monoclinic Ag2Al2TeSe3 [#5] by GW (G0W0@r2SCAN) => theoretical minimum direct energy gap 2.357 eV
orthorhombic Ba2Br5 [#72], (001) in-plane biaxial strain of -1.5% by DFT (PBEsol) => V/N 30.6 Å^3/atom
orthorhombic La2Ni2AsSb [#38] by DFT (r2SCAN) => a 8.434 Å, lattice parameter b 4.279 Å, unit-cell parameter c 7.394 Å, D_calc 7.365 g/cm3, mean nearest-neighbour distance 2.701 Å, average bond length from Sb to its 3 closest atoms 2.468 Å
monoclinic HfTiTe4 [#10], under 1.5 GPa pressure by r2SCAN+D3(BJ) => lowest zone-center optical phonon frequency (negative if imaginary) 78.30 1/cm
monoclinic VCdBr4 [#12] by rVV10 => bulk modulus B0 25 GPa
cubic strontium indium oxide [#227] by r2SCAN+rVV10 => enthalpy of formation -2.23 eV per atom
CaRhSi5 [P4/mmm], on the lattice of CaRhAl5 by hybrid DFT (HSE06) => theoretical Eg 0.00 eV
cubic CsRb2Bi [#225] by hybrid DFT (HSE06) => theoretical minimum direct energy gap 0.821 eV
monoclinic MgAgInSi [#8] by hybrid DFT (HSE06) => N(E) within ~0.2 eV of EF 0.273 states/eV per atom, average electron speed at the Fermi level 6.099 10⁵ m/s
monoclinic Mg2SnPbS2Se2 [#8], uniaxial strain ∥ [001]: -1% by DFT (PBEsol) (remark: doubtful) => relative permittivity εr (electronic contribution, averaged over directions) 11.02, polarization-averaged long-wavelength refractive index 3.319
tetragonal Hf3NbC4 [#123], same cell size and shape as Hf3ZrC4 by DFT (r2SCAN) => N(E) within ~0.2 eV of EF 0.205 states/eV per atom
TiTa2Ir [P42/mmc] by LAK => V/N 17.1 Å^3/atom
orthorhombic CaMg2CdO4 [#65], (001) in-plane biaxial strain of +3% by DFT (PBEsol) => theoretical minimum direct energy gap 2.564 eV
rhombohedral Pb3Si4 [#166], same cell size and shape as Sn3Si4 by DFT (r2SCAN) => mean nearest-neighbour distance 2.490 Å, average Pb-site bond length (4 nearest neighbors) 2.620 Å
Ni2AuCu [P4/mmm] by DFT (r2SCAN) => enthalpy of formation 0.09 eV per atom
trigonal MgZn2S3 [#156], (0001) in-plane biaxial strain of -0.5% by DFT (r2SCAN) => out-of-plane strain ε⊥ for the (0001) orientation 0.334 %
Ta2VCo2Ni [C2/m] by DFT (r2SCAN) => N(E) within ~0.2 eV of EF 0.954 states/eV per atom
Fe3GaAl2 [P4/mmm] by PBEsol+SOC => N(E) within ~0.2 eV of EF 1.078 states/eV per atom, max. atomic spin moment ms 0.779 μ_B, largest absolute orbital contribution to an atom's magnetic moment 0.043 μ_B
monoclinic Ba3SrCa2F6 [#12] by BLYP => V/N 27.5 Å^3/atom
tetragonal LaHfIr2 [#123] by HISS => N(E) within ~0.2 eV of EF 0.633 states/eV per atom, average electron speed at the Fermi level 4.624 10⁵ m/s, GH 71.88 GPa, VRH Young's modulus 187.5 GPa, elastic modulus C11 268.3 GPa, elastic modulus C12 80.25 GPa
orthorhombic RbKSe [#62] by DFT (PBEsol) => enthalpy of formation -1.08 eV per atom
trigonal Ga4TeS3 [#156], ε_biax = -2.25% in the (0001) plane, all other strains zero by ωB97X => theoretical Eg 4.82 eV
monoclinic Ga2Al2As3Sb [#5] by hybrid DFT (HSE06) => V/N 24.4 Å^3/atom
BaMg2O3 [P-3m1] by hybrid DFT (HSE06) => theoretical minimum direct energy gap 2.929 eV
trigonal Mg3SnS2Te2 [#156], under 6 GPa pressure by DFT (PBEsol) => lowest zone-center optical phonon frequency (negative if imaginary) -50.47 1/cm
trigonal Ca2Al2Se5 [#164] by HSE06+D3 => a 4.006 Å, unit-cell parameter c 16.84 Å, D_calc 3.754 g/cm3, mean nearest-neighbour distance 2.526 Å, shortest Ca–X distance (X in the first shell) 2.848 Å, distance from Ca to its farthest first-shell neighbor 2.911 Å
Ni3C [R-3c], +2% uniaxial strain along [11-20] by HSEsol => theoretical Eg 0.00 eV
orthorhombic silver sesquioxide [#43], (100) in-plane biaxial strain of -1% by DFT (r2SCAN) => V/N 12.4 Å^3/atom; vs measured: unstrained Ag2O3 (Fdd2): volume 12.36 Å³/atom (diffraction)
tetragonal Nd2BiO2 [#139] by DFT (r2SCAN) => V/N 22.5 Å^3/atom
hexagonal AuCuAl2O4 [#187] by DFT (r2SCAN) (remark: without LO-TO splitting) => maximum zone-center phonon frequency (no LO-TO splitting) 830 1/cm
tetragonal V2Mn [#139], (110) in-plane biaxial strain of -1% by DFT (r2SCAN) => a 2.873 Å, unit-cell parameter c 8.721 Å, D_calc 7.237 g/cm3, mean nearest-neighbour distance 2.451 Å, shortest Mn–X distance (X in the first shell) 2.451 Å, distance from Mn to its farthest first-shell neighbor 2.483 Å
monoclinic Cu4SnSiS6 [#8] by optB86b-vdW => theoretical minimum direct energy gap 0.302 eV; vs measured: Cu2Sn0.5Si0.5S3 (alloy, Cc): band gap 1.4 eV